Computed values

formula; space group; system; method; remark; result; observed
lithium cadmium zinc fluoride (Li2CdZnF6); R3, #146; -0.5% biaxial strain parallel to (11-20); HSE06@PBE; -; calculated lowest direct band-gap energy E_dir 6.303 eV; -
indium aluminum antimonide (In4AlSb5); Imm2, #44; -; PET-OMAD-S (machine-learned potential); without LO-TO splitting; ω_max(Γ) 295 cm^-1; -
CuAu-ordered InGaSb2; P-4m2; -1.2% uniaxial strain along [100]; PBEsol; -; "ΔE vs. the undeformed cell 0.893 meV atom⁻¹; uniaxial stress σ (positive in tension) -0.771 GPa"; -
LiI; P63mc; -2.25% biaxial strain in the (0001) plane, other dimensions held; PBE+D3; -; "average high-frequency dielectric constant 3.335; directionally averaged long-wavelength refractive index 1.826; birefringence Δn (ne − no) 0.005"; "unstrained LiI (Fm-3m): refractive index = 1.955 (at 589 nm, 298 K); unstrained LiI (phase not stated): electronic permittivity = 3.8 (from n squared)"
AgGaOSe; Pmm2, #25; -; PBE+D3(BJ); -; volume per atom 19.4 Å^3/atom; -
Mg2SSe; P3m1, #156; -; CHGNet 0.3.0+D3(BJ) (machine-learned potential); -; lowest ω_opt(Γ) (< 0 if imaginary) 22.98 cm^-1; -
zinc-blende GaAs; F-43m; -; PBE; -; volume per atom 23.7 Å^3/atom; volume = 22.59 Å³/atom (diffraction)
CsGaOSe; Pmm2, #25; at 4 gigapascals; PBE; -; "density of electronic states g(E) within roughly 0.2 eV on either side of the Fermi level 0.207 states/eV per atom; ⟨vF⟩ 3.586 10⁵ m/s"; -
MnRhNiSn intermetallic; F-43m, #216; at 15 gigapascals; PBEsol; -; volume per atom 13.3 Å^3/atom; -
Ga3N2P; P3m1; -; r2SCAN; -; "theoretical density 5.270 g/cm3; mean nearest-neighbour distance 2.027 angstrom; a-axis length 3.400 angstrom; cell length c 16.88 angstrom"; -
platinum palladium fluoride (PtPdF8); C2, #5; uniaxial strain ε = +1% along [100]; PBE; -; volume per atom 13.6 Å^3/atom; -
AgHF2 (silver hydrogen fluoride); R-3m, #166; -; r2SCAN; -; ΔHf -1.40 eV per atom; -